Calculated properties

formula & space group & case & method & remark & volume [Å³ per atom] & measured \\
\hline
AlB$_2$N$_2$P & Cm, #8 & - & PET-OMat-S (machine-learned potential) & - & 13.2 & - \\
ordered Si$_{0.5}$Ge$_{0.5}$ & Pm, #6 & +1.6% strain applied along the [010] axis & GFN1-xTB (tight binding) & - & 23.3 & - \\
Zr$_7$NbC$_4$ & R3m, #160 & - & SevenNet-l3i5 (machine-learned potential) & - & 17.5 & - \\
cubic CaTiO3 & Pm-3m & - & GGA-PBE & - & 11.8 & CaTiO3 (Pnma): volume 11.18 Å³/atom (298 K, diffraction) \\
FePtPd$_2$Ni$_4$ & Pmm2, #25 & biaxially strained by +1% in the (010) plane & EAM (force field) & - & 12.5 & - \\
ordered Si$_{0.5}$Sn$_{0.5}$ & I-4m2, #119 & at 2 GPa & LDA & - & 20.5 & - \\
Al$_4$SbPAs$_2$ & Pm, #6 & biaxially strained by -1% in the (001) plane & GGA-PBEsol & - & 23.4 & - \\
tantala & Pbam, #55 & - & GGA-PBEsol & - & 17.4 & Ta2O5 (Pmmm): volume 12.73 Å³/atom (diffraction) \\
TiNbAlC & P-3m1, #164 & - & PET-MAD-S 1.6 (machine-learned potential) & - & 14.2 & - \\
Pd$_5$CaSe & P4/mmm, #123 & - & MACE-MPA-0 (machine-learned potential) & - & 17.7 & - \\
TiVW$_2$N$_2$ & C222$_1$, #20 & biaxially strained by -2% in the (001) plane & r²SCAN & - & 11.2 & - \\
cubic BaZrO3 & Pm-3m & - & GGA-PBEsol & - & 14.9 & volume 14.73 Å³/atom (diffraction) \\
LiCuAsCl & Pmmn, #59 & - & GGA-PBEsol & - & 18.8 & - \\
NaLiCo$_2$O$_4$ & Pmm2, #25 & -2.4% strain applied along the [001] axis & PET-OMAD-S (machine-learned potential) & - & 9.4 & - \\
ZrSi$_3$O$_8$ & R3m, #160 & at 1.5 GPa & PET-OMAD-S+D3(BJ) (machine-learned potential) & - & 19.6 & - \\
YInN$_2$ & P-3m1, #164 & at 4 GPa & GGA-PBEsol & - & 13.1 & - \\
moissanite-6H (silicon carbide) & - & -1.5% strain applied along the [0001] axis & non-SCC DFTB (tight binding) & - & 10.4 & unstrained SiC (6-layer polytype, P63mc): volume 10.36 Å³/atom (diffraction) \\
Sc$_2$InAlN$_4$ & Pmmm, #47 & - & PET-OMat-S (machine-learned potential) & - & 11.2 & - \\
Hf$_5$ZrN$_6$ & P-6m2, #187 & at 8 GPa & GGA-PBEsol & - & 11.2 & - \\
PbSiO$_4$ & F-43m, #216 & - & SevenNet-0 (machine-learned potential) & - & 25.0 & - \\
Ga2O3 & P3121 & - & PET-OMAD-S (machine-learned potential) & - & 13.3 & Ga2O3 (C2/m): volume 10.44 Å³/atom (273 K, diffraction) \\
manganese(II) sulfide & P6$_3$/mmc, #194 & - & LDA & not the ground state & 12.0 & MnS (F-43m): volume 21.95 Å³/atom (diffraction) \\
NiMn & Amm2, #38 & - & MEAM (force field) & - & 11.7 & NiMn (P4/mmm): volume 11.89 Å³/atom (diffraction) \\
Mn$_2$NiZn & P4/mmm, #123 & -1% strain applied along the [100] axis & GGA-PBE & - & 13.1 & - \\